Calculated properties

[DFT (LDA)] PbTiF6 [Fm-3m]: computed Eg^dir = 3.801 eV
[DFT-r2SCAN] lead dioxide [C2/m]: volume per atom = 15 A^3/atom; vs lab value: PbO2 (P42/mnm): volume = 13.87 Å³/atom (diffraction)
[DFT-PBEsol] HfPdSi [Pnma]: crystallographic density Dx = 11.01 g/cc, ⟨dNN⟩ = 2.547 angstrom, cell parameter a = 6.523 angstrom, b = 3.848 angstrom, c = 7.521 angstrom, mean distance d_avg of the 4 nearest atoms from the Pd site = 2.488 angstrom; vs lab value: a = 6.57, b = 3.874, c = 7.565 Å (diffraction, on the paper's own axes)
[DFT-PBEsol] KIF [I4/mmm]: volume per atom = 27 A^3/atom
[DFT-PBEsol] VPd2Au [P4/mmm]: elastic constant C13 = 159.3 GPa, elastic constant C33 = 270.1 GPa, elastic constant C44 = 77.26 GPa, ν_VRH = 0.350, polycrystalline P-wave velocity = 4.708 km/s, transverse wave speed cT in a polycrystalline solid = 2.259 km/s
[PET-MAD-S 1.6 (machine-learned potential)] MgHf2Sn [P4/mmm]: volume per atom = 21 A^3/atom
[optB88-vdW] InGaAlBAs3N [P1] (remark: doubtful: it includes the strain energy of another functional's geometry): formation energy = -0.2 eV/atom
[optB88-vdW] NaLiCu2S2 [Imm2]: formation energy = -0.8 eV/atom